Calculated properties

## Zr3Rh4Ga8 (Fm-3m)
r2SCAN results
V/N: 15.8 Å³ per atom

## Ta4AlC3 (P63/mmc, No. 194)
PBEsol results
V/N: 12.6 Å³ per atom
lab value: volume = 12.64 Å³/atom (293 K, diffraction)

## NdRh2Ge2 (I4/mmm)
r2SCAN results
V/N: 18.1 Å³ per atom
lab value: volume = 17.87 Å³/atom (diffraction)

## K2Pb2Ge2O7 (P-3)
r2SCAN results
V/N: 17.6 Å³ per atom